DFT-HSE06 gives a (0 0 1)-oriented surface of potassium gold sulfide (KAuS3) [C2/c] (film thickness 13.8 Å) a theoretical smallest valence-to-conduction band gap at the same k-point of 3.160 eV.
HSE12 predicts that a slab model of the (010) surface of magnesium telluride (MgTe) (t ≈ 14 Å, outermost Te atoms replaced with Se) has a theoretical smallest valence-to-conduction band gap at the same k-point of 3.143 eV.
HISS predicts that Sc2BiSbO8 [Cmmm] has a theoretical smallest valence-to-conduction band gap at the same k-point of 3.188 eV.
HSE06@PBE predicts that B2NAs [C2] has a theoretical smallest valence-to-conduction band gap at the same k-point of 2.407 eV.
When bulk PbSe0.5Te0.5 (alloy, Fm-3m) is measured, the band gap is 0.3 eV (300 K, optical gap). HISS gives a (1 0 0)-oriented surface of ordered PbSe0.5Te0.5 [Pmn21] (film thickness 4.5 Å) a theoretical smallest valence-to-conduction band gap at the same k-point of 2.056 eV.
Measurements on CdF2 (Fm-3m) find a smallest direct gap of 8.4 eV. DFT-HSE06 predicts that CdF2 [P42/mnm] has a theoretical smallest valence-to-conduction band gap at the same k-point of 4.978 eV.
DFT-r2SCAN predicts that a (0 1 0)-oriented surface of tin zinc oxide (SnZnO2) [Pm] (film thickness 5.1 Å) has a theoretical smallest valence-to-conduction band gap at the same k-point of 1.873 eV.
r2SCAN+rVV10 gives a 2D sheet of BiSbSeTe2 [Cm] (2 monolayers) a theoretical smallest valence-to-conduction band gap at the same k-point of 0.645 eV.
HSE12s gives a (0 1 0)-oriented surface of CsH2N [P21/m] (film thickness 10.4 Å) a theoretical smallest valence-to-conduction band gap at the same k-point of 2.844 eV.
HISS predicts that a (1 0 1)-oriented surface of Sr2Sb2Te [I4/mmm] (film thickness 4.2 Å) has a theoretical smallest valence-to-conduction band gap at the same k-point of 1.123 eV.
HSEsol gives a (11-20)-oriented surface of RbMgSbBr6 [P312] (film thickness 14.1 Å) a theoretical smallest valence-to-conduction band gap at the same k-point of 3.712 eV.
DFT-HSE06 gives zinc tantalum nitride (Zn2TaN3) [Cmc21] a theoretical smallest valence-to-conduction band gap at the same k-point of 3.675 eV.
HSE03 gives the (100) surface of RbNbAsO5Cl [P4/nmm] (13.4 Å film) a theoretical smallest valence-to-conduction band gap at the same k-point of 4.571 eV.
HISS predicts that GeO [Pmn21] has a theoretical smallest valence-to-conduction band gap at the same k-point of 2.916 eV.
Measurements on bulk Hf2SSe3 (alloy, P-3m1) find a band gap of 1.35 eV (300 K, optical absorption edge). HISS gives a sheet of Hf2SSe3 [Pmn21] (2 layers) a theoretical smallest valence-to-conduction band gap at the same k-point of 1.690 eV and a hole eff. mass (directional harmonic avg.) of 0.213 mₑ.
DFT-PBEsol predicts that a (11-20)-oriented surface of ordered In0.25Al0.75N [R3m] (film thickness 8.0 Å) has a theoretical smallest valence-to-conduction band gap at the same k-point of 1.268 eV.
DFT-PBEsol predicts that a (11-20)-oriented surface of ordered Cd0.75Zn0.25S0.75Te0.25 [P3m1] (film thickness 4.1 Å) has a theoretical smallest valence-to-conduction band gap at the same k-point of 2.489 eV.
In experiments on Al2O3 (sapphire, R-3c), the band gap is 9.0 eV. rVV10 predicts that aluminum oxide (Al2O3) [P21/c] has a theoretical smallest valence-to-conduction band gap at the same k-point of 4.379 eV.
DFT-HSE06 predicts that a (0 1 0)-oriented surface of silver lead bromide (Ag2PbBr4) [C2/m] (film thickness 11.2 Å) has a theoretical smallest valence-to-conduction band gap at the same k-point of 2.943 eV.
HISS predicts that a (1 0 0)-oriented surface of Rb2N3I [P4/mbm] (film thickness 9.3 Å) has a theoretical smallest valence-to-conduction band gap at the same k-point of 5.308 eV.
DFT-HSE06 predicts that a (1 0 0)-oriented surface of ordered Si0.5Ge0.25Sn0.25 [P2/m] (d_slab = 13.3 Å, hydrogen termination) has a theoretical smallest valence-to-conduction band gap at the same k-point of 0.683 eV.
HSEsol predicts that the (110) surface of ThRhSb [F-43m] (11.7 Å film) has a theoretical smallest valence-to-conduction band gap at the same k-point of 0.545 eV.
DFT-HSE06 predicts that a (11-20)-oriented surface of ordered Cd0.2Zn0.8Se0.8Te0.2 [R3m] (film thickness 6.1 Å) has a theoretical smallest valence-to-conduction band gap at the same k-point of 2.625 eV.
DFT-HSE06 gives a (1 0 0)-oriented surface of Ga3NAsSb [Imm2] (film thickness 11.2 Å) (remark: doubtful: the gap is so narrow that the bands may be crossed or inverted) a theoretical smallest valence-to-conduction band gap at the same k-point of 0.207 eV.